DFT results

| crystal | space group | system | experiment | functional | remark | result |
|---|---|---|---|---|---|---|
| cubic CsPbCl3 | Pm-3m | - | - | DFT-PBEsol | - | me* 0.25 m₀ |
| Pd (palladium) | Fm-3m | - | plasma energy = 6.5 eV (crystalline, Drude fit) | vdW-DF-cx | - | orientationally averaged unscreened plasma frequency 7.322 eV; orientationally averaged ρλ figure of merit 4.191 10⁻¹⁶ Ω m² |
| WSTe | - | sheet | - | DFT (LDA) | doubtful | electron affinity 3.3 eV |
| BaCl4Sr | P4/mmm | superlattice period 1 + 1 | - | PET-MAD-S 1.6 (machine-learned potential) | - | incompressibility 35 GPa |
| HgMgPtSi | P6_3mc | - | - | LAK | doubtful | D(E) averaged from about 0.4 eV below to about 0.4 eV above EF 0.369 states/eV per atom |
| AlBGaP4Sc | Pm | superlattice period 1 + 1 | - | PET-OMAD-S (machine-learned potential) | - | Hill shear modulus 32.66 GPa; Hill-averaged Young's modulus 85.87 GPa; frequency of the highest optical mode at Γ in the computed cell 671.5 cm^-1; polycrystalline Poisson's ratio ν (Hill average) 0.315; aggregate compressional wave velocity VP 6.223 km s⁻¹; polycrystalline transverse sound velocity 3.237 km s⁻¹ |
| cubic perovskite SrTaO3 | Pm-3m | - | - | DFT-r2SCAN | - | theoretical VBM–CBM gap 0.0 eV |
| Si3Sn | P3m1 | - | - | GFN1-xTB (tight binding) | - | volume per atom 24 A^3/atom |
| CoMnO6Ru2 | R3 | superlattice period 1 + 1 | - | WC | not the ground state | net spin moment 0.5 μ_B/atom |
| CHf2NTi2 | I-4m2 | superlattice period 1 + 1 | - | DFT-PBEsol | - | volume per atom 14 A^3/atom |
| GeSnTe2 | R3m | superlattice period 2 + 2 | - | DFT-PBEsol | - | ρ 6.490 g/cm3; mean nearest-neighbor separation 2.959 angstrom; a 4.296 angstrom; lattice parameter c 42.89 angstrom; avg. distance from Ge to its 6 NNs 2.989 angstrom; avg. distance from Sn to its 6 NNs 3.135 angstrom |
| NbP4Re2W | Pmm2 | superlattice period 2 + 2 | - | revPBE | - | D(E) averaged from about 0.4 eV below to about 0.4 eV above EF 0.492 states/eV per atom |
| Mg3P4Sb2 | P-43m | - | - | rVV10 | - | formation energy -0.1 eV per atom |
| GaTe (gallium telluride) | - | isolated sheet, double layer, 180° relative rotation, Te facing a hollow of the other layer | - | PBE+D3(BJ) | - | electron affinity 3.9 eV |
| Al2GeI2 | - | isolated sheet, bilayer, parallel stacking, I over Ge | - | PBE+D3(BJ) | - | a 3.874 angstrom; mean nearest-neighbor separation 2.742 angstrom; vertical distance between the top and bottom atoms 16.48 angstrom; center-to-center interlayer distance 9.978 angstrom |
| NbS2 | - | sheet, two layers, turned 180°, S over a hollow | - | PBE+D3(BJ) | - | a 3.303 angstrom; mean nearest-neighbor separation 2.465 angstrom; vertical distance between the top and bottom atoms 8.938 angstrom; center-to-center interlayer distance 5.799 angstrom |
| BiScSe2Te | - | isolated sheet, bilayer, parallel stacking, Te over Sc | - | PBE+D3(BJ) | - | adhesion energy between the two layers 0.378 J/m² |
| cubic perovskite lanthanum gallate | - | - | LaGaO3 (orthorhombic perovskite, Pnma): band gap = 4.4 eV | DFT-r2SCAN | - | theoretical VBM–CBM gap 3.9 eV |
| wurtzite InP | P63mc | - | InP (F-43m): volume = 25.03 Å³/atom (diffraction) | MACE-MPA-0 (machine-learned potential) | - | volume per atom 27 A^3/atom |
| CoO2 (cobalt dioxide) | - | isolated sheet, bilayer, parallel stacking, O over O | - | LDA+U | - | net spin moment 0.3 μ_B/atom |
| GaSe | - | sheet, two layers, parallel, Se over a hollow | - | HSE06@PBE | - | valence band maximum below the vacuum level 5.9 eV |
| CMo2NTa2 | P2/m | - | - | PET-MAD-S 1.6 (machine-learned potential) | - | incompressibility 262 GPa |
| CdMgS4Zn2 | P3m1 | - | - | DFT-PBEsol | - | formation energy -0.9 eV per atom |
| MoN2Ti | P-6m2 | - | - | DFT (LDA) | - | D(E) averaged from about 0.4 eV below to about 0.4 eV above EF 0.499 states/eV per atom |